DFT results

RbFeMo2O8 (space group P-3m1)
functional: r2SCAN0
remark: in its own antiferromagnetic order
net moment: 0.00 μB/atom

YbIn3 (space group Pm-3m)
functional: DFT-r2SCAN
energy of formation: -0.48 eV/atom

AlB2-type MgB$_{2}$ (space group P6/mmm)
functional: r2SCANh
lattice constant a: 3.074 Å
lattice constant c: 3.487 Å
expt.: a = 3.082, c = 3.524 Å (polycrystal, from 99% crystalline boron)

SrB$_{6}$ (space group Pm$\bar{3}$m)
functional: vdW-DF3-opt2
lattice constant a: 4.176 Å
expt.: a = 4.198 Å (CaB6 type, 300 K, X-ray diffraction)

karrooite (MgTi$_{2}$O$_{5}$) (space group Cmcm)
functional: DFT-HSE06
isotropic shear modulus: 81.8 GPa
isotropic Young's modulus: 213 GPa
isotropic Poisson's ratio: 0.305
elastic constant C11: 337 GPa
elastic constant C12: 160 GPa
elastic constant C13: 116 GPa
expt.: Young's modulus 250 GPa (298 K)

D019 Mg$_{0.75}$Cd$_{0.25}$
functional: RPBE
energy of formation: -0.07 eV/atom
expt.: formation enthalpy -22.6 kJ/mol for Mg3Cd (298 K)

cubic perovskite KTaO$_{3}$
functional: vdW-DF-cx
lattice constant a: 3.994 Å
expt.: a = 3.989 Å (cubic perovskite)

gamma-Si$_{3}$N$_{4}$
functional: r2SCAN+rVV10
cohesive energy: 6.01 eV per atom
expt.: Si3N4 (hexagonal): cohesive energy 5.93 eV per atom (atomization energy from thermochemical data at 298 K)

KB$_{3}$O$_{5}$ (space group P2$_{1}$/c)
functional: HSEsol
theoretical least direct gap: 6.97 eV

LaB$_{6}$ (space group Pm$\bar{3}$m)
functional: rev-vdW-DF2
elastic constant C33: 477 GPa
elastic constant C44: 91.2 GPa
elastic constant C66: 91.2 GPa
expt.: C44 90.1 GPa (single crystal, 300 K, sound velocity)

Li$_{2}$SO$_{4}$·H$_{2}$O (space group P2$_{1}$), on the r2SCAN structure
functional: r2SCAN0
theoretical band gap: 8.81 eV

Cs$_{2}$Hg$_{3}$I$_{8}$ (space group Cm)
functional: PBE0
remark: it relaxed far from the starting structure
volume: 51.4 Å³/atom
expt.: volume 45.23 Å³/atom (294 K, diffraction)

alpha-Bi2O3 (space group P21/c)
functional: LAK
energy of formation: -1.29 eV/atom
expt.: formation enthalpy -574 kJ/mol (monoclinic, 298 K)

V$_{2}$CAs (space group P6$_{3}$/mmc)
functional: DFT-r2SCAN
volume: 11.8 Å³/atom

Fe$_{2}$Mo$_{3}$O$_{8}$ (space group P6$_{3}$mc)
functional: PBE+U
energy of formation: -1.82 eV/atom

RDP (RbH$_{2}$PO$_{4}$) (space group I$\bar{4}$2d)
functional: DFT-r2SCAN
energy of formation: -1.95 eV/atom
expt.: formation enthalpy -1562.9 kJ/mol (298 K)